Computed values

formula	symmetry	case	measured	functional	average volume per atom [Å3/atom]
ScInAlN3	P3m1	-1% biaxial strain in the (0001) plane	-	DFT (PBEsol)	10.5
HfWO4	P21	+1.2% uniaxial strain along [100]	-	PET-OMAD-S (machine-learned potential)	10.8
SbSe	Fm-3m, #225	-	-	DFT (PBE)	26.8
MoTiN2	P63/mmc, #194	(0001) in-plane biaxial strain of -3%	-	DFT (r2SCAN)	9.3
GaAl3N4	P-43m	at 8 GPa	-	MS2	10.2
ordered PtS0.5Se1.5	C2/m, #12	-	-	PBE+D3(BJ)	19.2
ordered Co2Ge0.25Si0.75	Imm2, #44	at a pressure of 4 GPa	-	SevenNet-l3i5 (machine-learned potential)	10.8
Pb3Sr	Pm-3m, #221	(001) in-plane biaxial strain of -3%	unstrained Pb3Sr (P4/mmm): volume 30.84 Å³/atom (diffraction)	SevenNet-0 (machine-learned potential)	31.4